* ordered Sc0.5In0.5N (P4/mmm), +1% uniaxial strain along [001]: WC calculated energy band gap 0.5 eV
* Ba2SnPbO6 (P4/mmm), at 12 GPa: r2SCAN relative change in volume ΔV/V_0 -7.107 %
* ordered Ga0.5Al0.5Sb0.25P0.25As0.5 (C2): PBEsol calculated energy band gap 0.7 eV
* Nb2WCrN4 (Fmm2): PBEsol unit-cell parameter a 5.584 angstrom, b lattice parameter 5.710 angstrom, c-axis lattice parameter 9.938 angstrom, D_calc 10.01 g/cm3, average nearest-neighbor distance 2.133 angstrom
* wurtzite InN (P63mc), at 1.5 GPa: GFN1-xTB (tight binding) cell volume per atom 17 Å^3/atom [experimental value: InN (P63mc) at ambient pressure: volume = 15.39 Å³/atom (diffraction)]
* ordered Ga0.75Al0.25N (Pm), +2% biaxial strain in the (001) plane: PET-OMat-S (machine-learned potential) strain energy 10.45 meV atom⁻¹, mean in-plane normal stress in the tension-positive convention 7.147 GPa
* Sr2LaRuO6 (R-3): PBEsol (remark: not the ground state; doubtful: the gap is so narrow that the bands may be inverted) electron band mass 0.76 m0
* antimony(III) telluride, two-dimensional crystal, +0.5% biaxial strain in its plane: HSE06@PBE calculated smallest direct gap 1.222 eV